Simulation summary

Formula & Symmetry & System & Functional & Remark & Result & experimental value \\
\hline
macedonite (lead titanate) & - & Pb antisite on the Ti site & r2SCAN with HSE06 band edges & further charges may be stable & ε(0/-2) − Ev 1.57 eV; Ec − ε(0/-2) 1.49 eV & - \\
cuprostibite (dicopper antimonide) & - & (101) surface, top layer Cu, then Cu and Sb & r2SCAN & - & E_vac − EF 4.32 eV & - \\
monoclinic Nb₃Cs₂O₅Cl₇(100) surface & C2/c, No. 15 & top layer Cs, then 3 Cl & r2SCAN+rVV10 & - & surface relaxation Δz of the outer Cs atoms (relative to the slab center, outward positive) -0.44 Å & - \\
cubic Mg₂₃La₆Sb & Fm3̄m, No. 225 & (La_Mg + Mg_La) defect complex, charge: 0 & r2SCAN & - & E_f (close antisite pair) 1.86 eV & - \\
InGa2AlO6 & C2/c & (110) surface, ending in O over In, from the bulk band edges & HSE06 & - & ionization potential (IP) 7.90 eV & - \\
W10O29 & P2/m & (10-1) surface, ending in O over O, O, O, WO2, O, W, O, WO, O, WO, O, W, O, WO2, O, O, O, O, O, O, WO2, O, O and W and, on the other side, ending in O over O, WO2, O, O and WO2 & r2SCAN & - & average surface energy of the two slab faces 0.89 J m⁻²; average isotropic surface stress (positive = tensile) 2.2 N/m & - \\
SnS0.9Se0.1 & Pnma & random alloy & HSE06 & - & calculated E_gap 1.16 eV & SnS0.9Se0.1 (alloy, orthorhombic, Pnma): smallest direct gap = 1.26 eV (film, UV-Vis transmission) \\
monoclinic Cu₃POSe₃(010) surface & Cm, No. 8 & top layer CuPOSe, then Cu, from the bulk band edges & r2SCAN & - & CBM depth below vacuum 4.72 eV & - \\
cubic Zn₄RhSc(110) surface & F4̄3m, No. 216 & top layer 2 Zn, then ScRhZn₂, from the bulk band edges & HSE06 & - & ionization potential (IP) 3.64 eV & - \\
orthorhombic lithium superoxide(001) surface & - & top layer LiO₂, then LiO₂ & r2SCAN & - & tensile surface stress τ averaged over in-plane directions 0.1 N/m & - \\
defect chalcopyrite zinc gallium selenide(110) surface & I4̄, No. 82 & top layer a half layer of GaSe₂, then Se, from the bulk band edges & HSE06 & - & ionization potential (IP) 6.88 eV & - \\
MgPdPt2O6 & Cmmm & Fe on Mg's site & r2SCAN with HSE06 band edges & - & ε(+1/0) − Ev 0.86 eV; Ec − ε(+1/0) 1.31 eV & - \\
beta-Ga2O3 & C2/m & In on Ga's site next to N on O's site & PBE0 & - & ε(+1/0) − Ev 2.00 eV; ε(0/-1) − Ev 2.80 eV & - \\
half-Heusler BiPdHo & - & missing Bi atom & r2SCAN with HSE06 band edges & 4f levels left out & ε(+1/0) − Ev 0.08 eV; Ec − ε(+1/0) 0.07 eV & - \\
Ca5Ge3O11 & P-1 & interstitial O, in the growth that favours it most & r2SCAN with HSE06 band edges & - & formation energy in the +2 charge state with the Fermi level at the valence band maximum 1.21 eV; formation energy in the +1 charge state with the Fermi level at the valence band maximum 1.08 eV; formation energy in the 0 charge state with the Fermi level at the valence band maximum 1.78 eV; formation energy in the -1 charge state with the Fermi level at the valence band maximum 4.23 eV; formation energy in the -2 charge state with the Fermi level at the valence band maximum 6.96 eV & - \\
rhombohedral aluminum fluoride & - & missing Al atom & r2SCAN with HSE06 band edges & - & number of unpaired electrons (q = +2) 1; number of unpaired electrons (q = 0) 3; number of unpaired electrons (q = -2) 1; number of unpaired electrons (q = -3) 0.00 & - \\
orthorhombic Ti₄YN₆(001) surface & Cmcm, No. 63 & top layer N, then Ti & r2SCAN & - & E_vac − EF 4.31 eV & - \\
hexagonal scandium selenite & P6₃/m, No. 176 & missing O atom, atomic position 12i: 0.17, 0.75, 0.58 & r2SCAN with HSE06 band edges & further charges may be stable & number of unpaired electrons (q = +2) 0.00; number of unpaired electrons (q = +1) 1; number of unpaired electrons (q = 0) 0.00 & - \\
Zr4PSe5 & C2/m & (001) surface, ending in half a plane of Se over Se and Zr & r2SCAN & - & E_surf 0.37 J m⁻² & - \\
YRuSi & Pnma & (001) surface, ending in Y over Si & r2SCAN & - & tensile surface stress τ averaged over in-plane directions 2.8 N/m & - \\
SrCa(CO3)2 & Pmc21 & interstitial Sr & r2SCAN with HSE06 band edges & further charges may be stable & number of unpaired electrons (q = +2) 0.00; number of unpaired electrons (q = +1) 1; number of unpaired electrons (q = 0) 0.00 & - \\
cubic zirconium oxysulfide & - & S antisite on the O site, under the most favorable growth conditions for the defect & r2SCAN with HSE06 band edges & further charges may be stable & defect formation enthalpy with the Fermi energy at midgap 1.59 eV & - \\
zinc-blende ZnS & F4̄3m, No. 216 & migration of the In interstitial, q = +1 & HSE06 & - & barrier to long-range migration in three dimensions 0.33 eV & - \\
cubic gadolinium ruthenate(100) surface & Fd3̄m, No. 227 & top layer a half layer of Gd₂Ru₂, then O, from the bulk band edges & HSE06 & - & ionization potential (IP) 4.28 eV & - \\